* Cs₂TiMoN₄ in F4̄3m, no. 216: DFT-LDA average volume per atom 19 Å3/atom
* Sc₂TcZn in Fm3̄m, no. 225: PBEsol with the coupling to phonons electronic specific heat coefficient γ 11.00 mJ/(mol K²)
* cesium hydrogen sulfide in I4/m, no. 87: DD-r2SCANH with spin-orbit coupling minimum direct energy gap less the fundamental gap with the dielectric-dependent hybrid DD-r²SCANH 0.00 eV
* cuprous chloride in Fm3̄m, no. 225: scattering in proportion to the density of states in r2SCAN with spin-orbit coupling Seebeck coefficient at 600 K and a hole concentration of 10²¹ cm⁻³ with a scattering rate proportional to the density of states 231 μV/K
* PtGaGe in Pnma, no. 62, wavelength: 633, thickness: 10: DFT (PBEsol) minimum plasma frequency over polarization directions 5.93 eV, reflectance at 633 nm 61 %, −ε1/ε2 at 633 nm 0.44, lightness index L* 80, red–green coordinate a* 2, b* 2
* NaGe₃TaO₉ in P6̄c2, no. 188: r2SCAN+rVV10 net magnetic moment μ 0.0 μB/atom
* iron ditelluride in Pa3̄, no. 205: hybrid DFT (HSE06) calculated E_gap 0.0 eV [lab value: FeTe2 (Pnnm): band gap = 0.35 eV (electrical transport)]
* rock-salt MnTe in Fm-3m, (111) surface: r2SCAN+rVV10 (remark: may be polar) E_surf 1.4 J/m²